GaInSSe, atomically thin sheet
functional: LDA
remark: doubtful
VBM depth below vacuum: 5.86 eV

MoV₂WO₁₀ in P4̄, no. 81
functional: r2SCAN
m_e*: 1.37 m₀

CoFe₆ in C2/m, no. 12, +1.6% biaxial strain parallel to (001)
functional: EAM (force field)
mean atomic volume: 11.9 Å³/atom

NbSi7C8 in P3m1
functional: PBEsol
density of electronic states g(E) within roughly 0.4 eV on either side of the Fermi level: 0.129 states/eV per atom

ordered PtGe₀.₂₅Si₀.₇₅ in Pm, no. 6, -3.6% biaxial strain parallel to (100)
functional: PW91+SOC
density of electronic states g(E) within roughly 0.2 eV on either side of the Fermi level: 0.287 states/eV per atom

LaSbN₂Br₂ in Pmm2, no. 25
functional: PBE+D3(BJ)
mass density: 5.207 g/cm^3
⟨d_NN⟩: 2.427 Å
a-axis length: 3.764 Å
b: 4.138 Å
c lattice constant: 9.184 Å
Sb-site bond length averaged over the 4 nearest neighbours: 2.162 Å

Ba₃ICl₅, atomically thin sheet, same cell size and shape as Pb₃ICl₅
functional: PBEsol
remark: doubtful
VBM depth below vacuum: 7.44 eV

MnPbSe₂ in I4₁/amd, no. 141
functional: PBEsol
remark: doubtful: the gap is so narrow that the bands may be inverted
m_e*: 0.18 m₀

Mo₅Ti₃CN₇ in Cm, no. 8, +3.6% biaxial strain parallel to (010)
functional: PW91
calculated bandgap: 0.00 eV

zirconium(III) nitride in P6₃/mmc, no. 194, -3% biaxial strain parallel to (0001)
functional: PET-OMat-S (machine-learned potential)
remark: without LO-TO splitting
maximum zone-center phonon frequency (no LO-TO splitting): 636 cm-1

indium(II) sulfide, atomically thin sheet, same cell size and shape as InSe
functional: PBE
calculated direct band gap: 1.119 eV

wurtzite ZnTe in P63mc
functional: GW (G₀W₀@PBE)
calculated bandgap: 2.30 eV
experiment: ZnTe (P63mc): band gap = 2.3 eV (nanostructure, micro-photoluminescence of single nanowires at room temperature)

Ga2AlAs3 in Imm2, +2% biaxial strain in the (001) plane
functional: LDA
remark: without LO-TO splitting
maximum zone-center phonon frequency (no LO-TO splitting): 352 cm-1

CaMgO₂ in R3̄m, no. 166
functional: WC
mean atomic volume: 11.6 Å³/atom

Sn₂Ge₂SSe₃ in Pm, no. 6, under uniaxial strain of -1.2% in the [100] direction
functional: LDA
calculated bandgap: 0.51 eV

Fe₃SeTe₂ in P4mm, no. 99, under uniaxial strain of -1.5% in the [100] direction
functional: PBE+D3(BJ)
density of electronic states g(E) within roughly 0.4 eV on either side of the Fermi level: 0.717 states/eV per atom
spin polarization near the Fermi level: 5.23 %
maximum local spin moment: 2.074 μ_B
energy difference ΔE with respect to the unstrained lattice: 0.863 meV atom⁻¹
uniaxial stress σ (positive in tension): -0.951 GPa